Calculated properties

Within HISS, ScAgGa (space group P-6m2) is found to have an elastic constant C13 of 45.60 GPa, an elastic constant C33 of 130.5 GPa, an elastic constant C44 of 49.11 GPa, a Poisson's ratio (Hill average) of 0.245, a longitudinal speed of sound in a polycrystal of 5.035 km/s and a transverse speed of sound in a polycrystal of 2.928 km/s.

SmAs2O4Br (space group P4/mmm) was studied in hybrid DFT (HSE06), where its density of states within about 0.2 eV of the Fermi level equals 0.236 states/eV per atom, its spin polarisation near the Fermi level equals 100 % and its largest spin moment on one atom equals 4.957 μB.

V4SnC2Se (space group P-6m2) was studied in PBEsol+SOC, where its density of states within about 0.2 eV of the Fermi level equals 0.725 states/eV per atom.

Within HSE12s, SrZrCo2 (space group P4/mmm, #123) (same cell size and shape as CaZrCo2) is found to have a density of states within about 0.2 eV of the Fermi level of 0.553 states/eV per atom, a spin polarisation near the Fermi level of -9.51 % and a largest spin moment on one atom of 1.849 μB.

Within vdW-DF3-opt1, NiAs-type TiS (biaxially strained by -2.4% in the (10-10) plane) is found to have a mean Fermi velocity of 2.887 10⁵ m/s, an energy relative to the unstrained cell of 14.68 meV/atom and a mean in-plane stress, positive in tension of -7.064 GPa.

Within DFT (r2SCAN), Ca4Sn2Se7S (space group Pm, #6) is found to have a volume of 25.9 Å³/atom.

ScZrN2 (space group P4/mmm, #123) (ε_[110] = -0.5%, uniaxial) was studied in optPBE-vdW (remark: without LO-TO splitting), where its highest zone-center phonon frequency equals 499 cm-1.

Within DFT (r2SCAN), YRu (space group Pm-3m) is found to have a volume of 19.5 Å³/atom.

Within DFT (r2SCAN), Au2CrO2 (space group P-3m1, #164) (biaxially strained by +0.5% in the (0001) plane) (remark: doubtful) is found to have a density of states within about 0.2 eV of the Fermi level of 0.358 states/eV per atom.

Within hybrid DFT (HSE06), Na2GeTeO6 (space group R-3, #148) (same cell size and shape as Na2TiTeO6) is found to have a calculated smallest direct gap of 1.974 eV.

Within hybrid DFT (HSE06), Ga3B2NAs4 (space group R3m, #160) (same cell size and shape as Ga3B2NP4) is found to have a calculated band gap of 0.00 eV.

MgBe3Se3Te (space group Pmm2, #25) was studied in TPSS, where its volume equals 20.9 Å³/atom.

Within B1WC, Cd2ZnSeTe2 (space group I-4m2, #119) ([001], [100] shear strain component = +2.4%) (remark: doubtful: the k-mesh, or the interpolation on it, may be too coarse) is found to have a calculated smallest direct gap of 1.356 eV.

Within TM, V2O2IBr3 (space group P1) (remark: doubtful: it includes the strain energy of another functional's geometry) is found to have a formation energy of -1.53 eV/atom.

CmCo2 (space group Fd-3m) was studied in optPBE-vdW (remark: not the ground state), where its formation energy equals -0.18 eV/atom.

Within DFT (PBEsol), La2SbSe (space group R-3m, #166) is found to have an elastic constant C13 of 52.84 GPa, an elastic constant C33 of 89.17 GPa, an elastic constant C44 of 56.46 GPa, a Drude plasma energy (mean over directions) of 3.688 eV, a Drude plasma energy (in the basal plane) of 3.561 eV and a Drude plasma energy (along c) of 3.929 eV.

Within WC, RbLiCl2 (space group Cmcm) is found to have a calculated smallest direct gap of 5.137 eV.

Ca6Mg2CuAg3 (space group I4mm, #107) was studied in AM05 (remark: doubtful: it includes the strain energy of another functional's geometry), where its formation energy equals -0.14 eV/atom.

Within DFT (PBEsol), InAuO2 (space group P63/mmc, #194) is found to have a density of states within about 0.2 eV of the Fermi level of 0.171 states/eV per atom.

Within r²SCAN+D3(BJ), Mg2Al2S2Se3 (space group P-3m1, #164) is found to have a calculated smallest direct gap of 2.157 eV.

Sr2MgH6 (space group P-3m1) was studied in DFT (PBEsol), where its lowest optical phonon at the zone centre (negative if imaginary) equals -113.6 cm⁻¹.

Cu3VS2Te2 (space group Cmm2, #35) was studied in DD-RSH-CAM, where its calculated smallest direct gap equals 1.696 eV.

Al2Si2AsP (space group Cm) was studied in rev-vdW-DF2, where its hole mass (harmonic mean over directions) equals 0.269 m_e.

CsRbCa2AsSb (space group P4mm) was studied in HISS+SOC, where its calculated band gap equals 2.22 eV.

Within DFT (PBEsol), NaCl-type SnAs (at a pressure of 3 GPa) is found to have a volume of 22.5 Å³/atom.

When unstrained SnO2 (rutile, P42/mnm) is measured, the highest zone-centre phonon is 779.5 cm⁻¹ (powder, 80 K, Raman spectroscopy). rutile SnO2 (biaxially strained by -1.2% in the (100) plane) was studied in DFT (PBEsol) (remark: without LO-TO splitting), where its highest zone-center phonon frequency equals 740 cm-1.

Within DFT (LDA), 1T-SnSe2 (space group P-3m1, #164) (ε_[11-20] = +1.5%, uniaxial) is found to have a lowest optical phonon at the zone centre (negative if imaginary) of 130.0 cm⁻¹.

K4InIBr4 (space group I4/m, #87) was studied in DFT (r2SCAN), where its formation energy equals -1.77 eV/atom.

In experiments on HgTe (F-43m), the formation enthalpy is -33.89 kJ/mol. coloradoite (HgTe) was studied in DFT (r2SCAN), where its formation energy equals -0.19 eV/atom.

Within DFT (r2SCAN), Ti3FeAl4 (space group P4/mmm, #123) is found to have a formation energy of -0.37 eV/atom.

Within TPSS, CsHS (space group P21/m, #11) is found to have a volume of 32.7 Å³/atom.

Within DFT (LDA), CrGeF6 (space group R-3, #148) (remark: doubtful: it includes the strain energy of another functional's geometry) is found to have a formation energy of -2.50 eV/atom.